| compound | symmetry | system | method | remark | top zone-centre optical mode [cm-1] | expt. |
|---|---|---|---|---|---|---|
| 4H-carborundum | - | +2.4% strain along the [1-100] axis, no transverse cell relaxation | PBEsol | without LO-TO splitting | 893 | unstrained SiC (3-layer polytype, F-43m): highest zone-centre phonon 795 cm⁻¹ (Raman) |
| AgCd | Pm-3m | - | MACE-MPA-0 (machine-learned potential) | without LO-TO splitting | 121 | - |